DFT results

compound	symmetry	case	method	remark	static dielectric constant	measured
monoclinic KAuO2 (potassium aurate)	C2/m	-	DFT-PBEsol	-	7.3	-
tetragonal KRbH2F4	I422	-	DFT-PBEsol	-	7.2	-
10H-zinc sulfide	-	-2.4% biaxial strain in the (0001) plane	r2SCAN+D3(BJ)-ATM	-	8.1	unstrained ZnS (ZnS type): static permittivity 8.3
cubic Li-Nb-Ir-In compound LiNbIrIn	F-43m	-	DFT-PBEsol	doubtful	39.7	-
delafossite CuAlO2	R-3m	+3% biaxial strain in the (10-10) plane	DFT-r2SCAN	-	9.6	unstrained CuAlO2 (R-3m): static permittivity 5.5 (single crystal, along c, polarized infrared reflectance)
rutile GeO2	P42/mnm	-2% uniaxial strain along [110]	DFT-r2SCAN	-	12.4	unstrained GeO2 (P42/mnm): static permittivity 14.5 (single crystal, in the basal plane, infrared reflectance)
tetragonal ordered MgS0.6Se0.4	I-4m2	-	DFT-PBEsol	-	7.0	-
tetragonal Li5PS	P4/mmm	+0.8% uniaxial strain along [001]	r2SCAN+D3(BJ)-ATM	-	13.7	-
rhombohedral zinc hafnium tin oxide (Zn2HfSnO6)	R3	-	r2SCAN+D3(BJ)-ATM	-	16.3	-
Ruddlesden-Popper Sr2TiO4	I4/mmm	-	DFT-r2SCAN	-	59.1	static permittivity 42 (polycrystal, microwave dielectric measurement)
rhombohedral sodium silver indium chloride (NaAg2InCl6)	R3	-3% biaxial strain in the (0001) plane	DFT-PBEsol	-	8.5	-
orthorhombic Mg2C3 (magnesium sesquicarbide)	Pnnm	-3.6% biaxial strain in the (001) plane	DFT-r2SCAN	-	9.6	-
anti-K2NiF4-type Ca4Bi2O	-	-	r2SCAN+D3(BJ)-ATM	-	25.7	-
scheelite-type barium molybdate	I4_1/a	+1.5% biaxial strain in the (001) plane, other dimensions held	DFT-PBEsol	-	10.8	unstrained BaMoO4 (I41/a): static permittivity 9.84 (microwave dielectric measurement)
orthorhombic potassium aluminum phosphide (K3AlP2)	Ibam	-	DFT-PBEsol	doubtful	11.3	-
cubic Mg2SiS4	Fd-3m	-	r2SCAN+D3(BJ)	-	10.6	-